GGA-PBEsol run on Y2Al2GeSi in Amm2, #38, 8 GPa finished: volume = 18.1 Å³ per atom
PW91 run on MoNi in R-3m, #166 finished: formation energy = 0.18 eV per atom
rSCAN run on In6NP3Sb2 in P3m1, #156, under uniaxial strain of -0.8% in the [1-100] direction (remark: doubtful: the k-mesh, or the interpolation on it, may be too coarse) finished: density of states within about 0.4 eV of the Fermi level = 0.073 states/eV per atom
HSE06@PBE run on CaSrHf2O6 in P4/mmm, #123, 10 GPa finished: theoretical smallest direct gap = 5.922 eV
PET-MAD-S 1.6 (machine-learned potential) run on Ga5AlN4P2 in P3m1, #156, ε_biax = -3% in the (0001) plane finished: volume = 13.3 Å³ per atom
GGA-PBE run on Na2PdC2 in P-3m1, +2% biaxial strain in the (0001) plane, other dimensions held finished: electron effective mass = 0.24 electron masses
PET-OMat-S (machine-learned potential) run on indium monosulfide in Fm-3m, #225 finished: shear modulus (Hill average) = 17.93 GPa, Young's modulus (Hill average) = 48.32 GPa, Poisson's ratio (Hill average) = 0.347, longitudinal speed of sound in a polycrystal = 3.804 km/s, transverse speed of sound in a polycrystal = 1.841 km/s, elastic Debye temperature = 216.4 K
DFT-LDA run on LaYTe6 in Amm2, -0.5% biaxial strain in the (001) plane finished: volume = 29.8 Å³ per atom
r²SCAN run on AuCu3Sb4 in P2/m, #10 finished: density of states within about 0.2 eV of the Fermi level = 0.402 states/eV per atom
optB88-vdW run on NiAuSn8 in C222, #21, ε_biax = -2% in the (001) plane finished: theoretical band gap = 0.00 eV
GGA-PBE run on hexagonal dinickel silicide finished: volume = 11.1 Å³ per atom; vs expt.: volume = 10.51 Å³/atom (diffraction)
r²SCAN run on zirconium disilicide in Cmcm, #63 finished: density of states within about 0.2 eV of the Fermi level = 0.197 states/eV per atom
WC run on Cd2SeTe in P-4m2, +3% biaxial strain in the (001) plane finished: lowest optical phonon at the zone centre (negative if imaginary) = 38.66 cm⁻¹
DFT-LDA run on Pt6Ge2Si in P-6, #174, ε_biax = -2.4% in the (11-20) plane finished: density of states within about 0.2 eV of the Fermi level = 0.196 states/eV per atom
PET-MAD-S 1.6 (machine-learned potential) run on thallium arsenic selenide in R3m, #160, 3 GPa finished: volume = 27.0 Å³ per atom; vs expt.: Tl3AsSe3 (R3m) at ambient pressure: volume = 28.50 Å³/atom (diffraction)
PW91 run on Pt6TaGeSi in P-6 finished: formation energy = -0.43 eV per atom
r²SCAN run on KLaZr2O6 in Pmma, #51 finished: theoretical smallest direct gap = 3.945 eV
rev-vdW-DF2 run on HfZr4Ti3Si8 in Pm, #6 finished: density of states within about 0.4 eV of the Fermi level = 0.362 states/eV per atom
PET-MAD-S 1.6 (machine-learned potential) run on ordered Sc0.8In0.2N in C2/m, #12 finished: shear modulus (Hill average) = 140.1 GPa, Young's modulus (Hill average) = 337.1 GPa
r2SCAN+D3(BJ)-ATM run on Mo3ReS8 in P-6m2, at 6 GPa finished: theoretical band gap = 0.00 eV
TPSS run on TaNbS4 in P-6m2, +2.4% biaxial strain in the (0001) plane finished: density of states within about 0.2 eV of the Fermi level = 0.914 states/eV per atom
GGA-PBEsol run on CuHg3 in Fm-3m, #225 finished: density of states within about 0.2 eV of the Fermi level = 0.335 states/eV per atom, mean Fermi velocity = 10.43 10⁵ m/s, energy relative to the Pm-3m structure = 30.35 meV/atom
PBE+D3(BJ) run on selenium in P3121, #152, ε_biax = -1% in the (0001) plane finished: lattice constant a = 4.019 Å, lattice constant c = 5.165 Å, density = 5.446 g/cm³, mean distance to the nearest neighbour = 2.450 Å, shortest distance from Se to its first shell of neighbours = 2.450 Å, longest distance from Se to its first shell of neighbours = 2.450 Å; vs expt.: unstrained Se (metallic, P3121): density = 4.79 g/cm³ (298 K); unstrained Se (trigonal (A8), P3121): a = 4.364, c = 4.959 Å
GGA-PBEsol run on hexagonal lanthanum oxysulfide finished: volume = 19.2 Å³ per atom; vs expt.: volume = 19.70 Å³/atom (diffraction)